First-principles data

crystal, space group, case, theory, remark, result, experimental value
NiSc2As, Amm2, -, BEEF-vdW, -, DOS within ~0.2 eV of E_F 0.689 states/eV per atom; Fermi velocity averaged over the Fermi surface 2.528 10⁵ m/s, -
Zr4Mg5, I4/mmm, -, EAM (force field), -, second-order elastic constant C44 53.10 GPa; polycrystalline Poisson's ratio ν (Hill average) 0.345; longitudinal wave velocity of the polycrystalline aggregate 5.362 km s⁻¹; transverse wave speed c_T in a polycrystalline solid 2.608 km s⁻¹; Debye temperature (elastic) 311.6 K, -
(010)-oriented Bi3PS3 surface, P2_1/m, slab thickness = 10.2 Å, mTASK, -, calculated direct band gap 0.397 eV, -
W2S2TeSe, Imm2, -, r²SCAN, doubtful: it includes the strain energy of another functional's geometry, enthalpy of mixing ΔH_mix from the P-6m2 end members WSSe and WSTe -3.305 meV per atom, -
ScLiNa2Cl6, R3, "neutral Cl vacancy (site 1 of 2), supercell of 40 atoms", DSH, -, calculated widest band gap in the vicinity of the Fermi level 4.778 eV; total spin moment m_s of the cell 1 μB; largest single-site spin moment (m_max) 0.524 μB, -
FeCo2Si, Fm-3m, "Co-site Ru, 1 of 16 replaced", LDA, doubtful: it includes the strain energy of another functional's geometry, ΔE_sub 0.33 eV, -
(001)-oriented Sn2In surface, I4/mmm, slab thickness = 14.7 Å, HSE06, doubtful, electron work function 4.12 eV, -
Al5NiRu5Nb, I-4m2, "neutral Al vacancy (site 3 of 3), 24-atom supercell, referenced to the pure elements", r²SCAN+rVV10, -, defect formation energy 4.43 eV, -
(101)-oriented Nb5Ta4Hf surface, P4/mmm, slab thickness = 12.9 Å, PBEsol, -, E_surf 2.52 J m⁻², -
(110)-oriented AgCs5Br4 surface, I4/mmm, slab thickness = 3.6 Å, PBEsol+D3, doubtful: it includes the strain energy of another functional's geometry, E_surf 0.21 J m⁻², -
Pt3SnSe8, P-3m1, "neutral Pt vacancy (site 2 of 2), supercell of 36 atoms", r²SCAN+D3(BJ), -, DOS within ~0.4 eV of E_F 0.304 states/eV per atom, -
Y4Mn3Re3Ni2Si8, I-42m, -, HSE06, -, enthalpy of formation -0.64 eV atom⁻¹, -
InSbTe3, Pnma, "freestanding sheet, 4 ML", HISS, -, calculated direct band gap 1.418 eV; directional harmonic mean hole mass ⟨1/m_h*⟩⁻¹ 0.393 mₑ, -
CoCuLuAs2, F222, -, PBEsol, -, volume per atom 15.5 Å3/atom, -
(110)-oriented CuYP surface, I4_1md, slab thickness = 4.1 Å, HSE06, -, calculated bandgap energy 0.00 eV, -
Ir2Zr12TeSe3, P-6, -, SOGGA, -, DOS within ~0.4 eV of E_F 0.703 states/eV per atom, -
Al9Pd13, P-3m1, "Al-site Sn (site 1 of 3), 1 of 18 replaced", r²SCAN+rVV10, doubtful: it includes the strain energy of another functional's geometry, ΔE_sub 0.80 eV, -
(100)-oriented W2Nb surface, Cmmm, slab thickness = 6.4 Å, PBEsol, -, DOS within ~0.2 eV of E_F 1.170 states/eV per atom, -
SnCu2Tl2Se4, Fmm2, -, SOGGA, doubtful: the gap is so narrow that the bands may be crossed or inverted, calculated direct band gap 0.104 eV, -
(10-10)-oriented GaZr2 surface, P6_3/mmc, slab thickness = 16.7 Å, LDA, -, electron work function 3.92 eV, -
(0001)-oriented Pd6La2B surface, R-3m, slab thickness = 15.4 Å, r²SCAN+SOC, doubtful: it includes the strain energy of another functional's geometry, E_surf 0.93 J m⁻², -
RhLaAsO, P4/nmm, -, MACE-MPA-0 (machine-learned potential), without LO-TO splitting, highest phonon wavenumber at q = 0 (without LO–TO splitting) 403 cm⁻¹, -
Ni3Cu2Ge2, R-3m, -, LDA, -, enthalpy of formation -0.17 eV atom⁻¹, -
AgRuF6, P-31c, -, LDA, -, largest single-site spin moment (m_max) 1.869 μB, -
Al3InZn4Sr2, P-4m2, "neutral Al on the Zn site (site 1 of 3), supercell of 30 atoms", BEEF-vdW, -, DOS within ~0.4 eV of E_F 0.362 states/eV per atom, -
Ni4MnCe, F-43m, "Ce-site La, 1 of 4 replaced", PBEsol, -, a-axis length 6.872 Å; mean dopant–neighbour distance over the 16 closest atoms 2.918 Å; relative change in volume per atom 1.184 %, -
Sc4YO, Cmcm, "Y-site Ta, 1 of 4 replaced", r²SCAN, -, ΔE_sub 0.43 eV, -
Pt8Au, I4/mmm, -, AM05, -, DOS within ~0.4 eV of E_F 1.500 states/eV per atom, -
MnRbAs, P4/nmm, -, r²SCAN, doubtful: this method may have relaxed the cell to another structure than the given one, DOS within ~0.4 eV of E_F 0.324 states/eV per atom; largest single-site spin moment (m_max) 3.781 μB, "ordered moment 4.05 μB (for Mn, at 10.6 K, by neutron diffraction)"
HgPb2F6, Immm, -, PBEsol, -, Voigt–Reuss–Hill shear modulus 16.05 GPa; Young's modulus E in the Hill approximation 45.16 GPa; polycrystalline Poisson's ratio ν (Hill average) 0.407; longitudinal wave velocity of the polycrystalline aggregate 3.497 km s⁻¹; transverse wave speed c_T in a polycrystalline solid 1.384 km s⁻¹, -
Mo4NbTa2Ti, R-3m, "neutral Ti on the Ta site, supercell of 32 atoms", r²SCAN, -, mean radial shift ⟨Δr⟩ of the defect's first neighbours (negative if inward) 0.000 Å; maximum displacement of a host atom from its unrelaxed position 0.015 Å, -
(010)-oriented SbGaS2Te surface, Cc, slab thickness = 18.6 Å, r²SCAN, -, calculated bandgap energy 1.14 eV, -